Calculations on orthorhombic Al₂GaN₃ in No. 21 with DFT-LDA (remark: doubtful) yield an effective mass of electrons of 0.37 m0. Calculations on Co7Ga6Ge2 in Fd-3m with DFT (PBE) yield a volume per atom of 12.6 Å3/atom. Calculations on HfZrS4 in P-3m1 (-1.6% uniaxial strain along [1-100]) with DFT-LDA yield an effective mass of electrons of 0.49 m0. With non-SCC DFTB (tight binding), we obtain for 6H-SiC in P63mc (+1.5% uniaxial strain along [0001]) a volume per atom of 10.7 Å3/atom. Experimentally, unstrained SiC (6-layer polytype, P63mc) has a volume of 10.36 Å³/atom (diffraction). With r2SCAN meta-GGA, we obtain for monoclinic Sn₂FeNaO₆ in No. 15 (+1.6% biaxial strain parallel to (001), zero out-of-plane strain) (remark: not the ground state) a magnetic moment per atom of 0.50 μ_B/atom. With PBE+D2, we obtain for tetragonal Cu₂MgGeTe₄ in No. 82 (remark: doubtful: it includes the strain energy of another functional's geometry) an E_form of -0.17 eV per atom. Calculations on a 2D sheet of GeSb₂Se₂Te₂ (under an in-plane biaxial strain of +1.5%) with HSE06@PBE (remark: doubtful: the step to a band edge, which was taken from another method's bands, may not hold here) yield a calculated min. direct gap of 1.067 eV. With DFT (PBE), we obtain for trigonal Ga₆P₅As in No. 156 an E_form of -0.39 eV per atom. With PBE+D3(BJ), we obtain for trigonal Ti₃LiS₆ in No. 164 a density of states within about 0.2 eV of the Fermi energy of 0.358 states/eV per atom. With PBE+D3(BJ), we obtain for orthorhombic SnMgO₂ in No. 74 (-2.4% uniaxial deformation along [010]) an effective mass of electrons of 0.30 m0. Calculations on orthorhombic CoW₂ in No. 69 with optB86b-vdW yield a volume per atom of 14.0 Å3/atom. Calculations on chalcopyrite MgSiN₂ in No. 122 (under 5 GPa pressure) with DFT (PBEsol) yield a volume per atom of 10.5 Å3/atom.